First-principles data

r2SCAN+D3(BJ) predicts that wurtzite ZnTe (biaxial ε_∥ = +1.5%, (10-10) plane) has a calculated lowest direct bandgap of 1.710 eV. When ZnTe (P63mc) is measured, the band gap is 2.3 eV (nanostructure, micro-photoluminescence of single nanowires at room temperature).
rSCAN gives TaTiLaO6 (#163) (biaxial ε_∥ = -0.5%, (0001) plane) a calculated lowest direct bandgap of 4.030 eV.
vdW-DF-cx predicts that MgO (#156) (at the lattice parameters of ZnO) has a calculated lowest direct bandgap of 3.636 eV. Experimentally, unstrained MgO (Fm-3m) has a band gap of 7.8 eV.
v2-sregTM gives CaMg5Se6 (C2/m) a calculated lowest direct bandgap of 2.884 eV.
HSE06 gives ordered In0.5Ga0.5N (#166) (biaxial ε_∥ = -0.8%, (10-10) plane) a calculated lowest direct bandgap of 1.878 eV. When In0.5Ga0.5N (alloy, wurtzite, P63mc) is measured, the band gap is 1.75 eV (film, 295 K, optical absorption).
HSE06+D3(BJ) gives Te4Sb3AsBr4 (#8) a calculated lowest direct bandgap of 1.035 eV, a hole effective mass (harmonic mean over directions) of 0.919 m_0, a G_VRH of 13.13 GPa, an E_Hill of 33.51 GPa and a VRH Poisson's ratio of 0.276.
HSEsol gives ZnHg5MgTe7 (#160) a calculated lowest direct bandgap of 0.300 eV.
HSE06 predicts that ZnMoO4 (P21/c) has a calculated lowest direct bandgap of 5.785 eV. In the lab, ZnMoO4 (P2/c) shows an optical gap of 3.17 eV (at an unstated temperature, by optical absorption, on a powder of microcrystals).
r2SCAN gives Mg2NF (#166) a calculated lowest direct bandgap of 1.320 eV.
evGW0@r2SCAN gives fergusonite NbYO4 a calculated lowest direct bandgap of 5.877 eV. Experiment gives NbYO4 (C2/c) an optical gap of 4.1 eV (absorbance spectrum).
HSE06 predicts that ordered CdS0.5Se0.25Te0.25 (#156) has a calculated lowest direct bandgap of 0.793 eV and a hole effective mass (harmonic mean over directions) of 0.326 m_0.
LDA predicts that Ga2In5P5As2 (#160) (at 3 GPa) has a calculated lowest direct bandgap of 0.251 eV.
PBEsol+D3(BJ) predicts that Ba4Si2SeS7 (P1) has a calculated lowest direct bandgap of 2.921 eV.
HSE06 gives TiHfN2O (#107) a calculated lowest direct bandgap of 2.551 eV.
r2SCAN+D3(BJ) gives ordered Ga0.5Al0.5N (#129) a calculated lowest direct bandgap of 2.807 eV.
HSE06 predicts that SnHgLi2TeSe3 (#8) has a calculated lowest direct bandgap of 1.451 eV and a hole effective mass (harmonic mean over directions) of 0.396 m_0.
GLLB-SC predicts that ordered Mg0.25Zn0.75S0.5Te0.5 (#5) (uniaxial strain ε = -0.8% along [100]) has a calculated lowest direct bandgap of 2.772 eV.
WC predicts that YO2 (#71) has a calculated lowest direct bandgap of 3.430 eV.
r2SCAN predicts that CuCsS (#63) (uniaxial strain ε = +1.2% along [010]) has a calculated lowest direct bandgap of 1.778 eV.
HSE06 gives ordered Ga1.5Al0.5NP (#8) (uniaxial strain ε = -0.75% along [010]) a calculated lowest direct bandgap of 0.900 eV, a strain energy E_s of 0.538 meV per atom and a uniaxial stress σ (positive in tension) of -1.536 GPa.
HSE06 gives cinnabar-type CdTe a calculated lowest direct bandgap of 0.949 eV. In experiments on CdTe (F-43m), the band gap is 1.5 eV (bulk).
RS-DDH predicts that LaCa4B3O10 (#8) has a calculated lowest direct bandgap of 7.491 eV.
LDA gives VAg3SSe3 (#160) a calculated lowest direct bandgap of 0.862 eV.
HSE06+D3(BJ) predicts that H3BOF4 (P-1) (at 6 GPa) has a calculated lowest direct bandgap of 10.99 eV.
TASK predicts that chalcostibite CuSbS2 (uniaxial strain ε = +0.5% along [001]) has a calculated lowest direct bandgap of 1.349 eV. In the lab, unstrained CuSbS2 (Pnma) shows a smallest direct gap of 1.6 eV (300 K, optical absorption).
OFR2 predicts that Zn2Cd2CaTe5 (#160) (uniaxial strain ε = -1.5% along [0001]) has a calculated lowest direct bandgap of 0.909 eV.
SCAN0 predicts that CuLiAuPSe4 (#82) has a calculated lowest direct bandgap of 2.390 eV.
LDA predicts that Li2KAs (#59) has a calculated lowest direct bandgap of 0.822 eV.
GW (G0W0 from HSE06) gives SnHfS4 (#156) (+1.5% biaxial (0001) strain at constant perpendicular cell length) a calculated lowest direct bandgap of 3.024 eV.
GW (G0W0 from r2SCAN) predicts that AlScMgO4 (#160) has a calculated lowest direct bandgap of 6.638 eV.
HISS gives AlAgTe2 (#166) a calculated lowest direct bandgap of 1.783 eV. Measurements on AlAgTe2 (chalcopyrite, I-42d) find a band gap of 2.35 eV.
HSE06 predicts that NbBi2KO6 (#12) has a calculated lowest direct bandgap of 4.367 eV.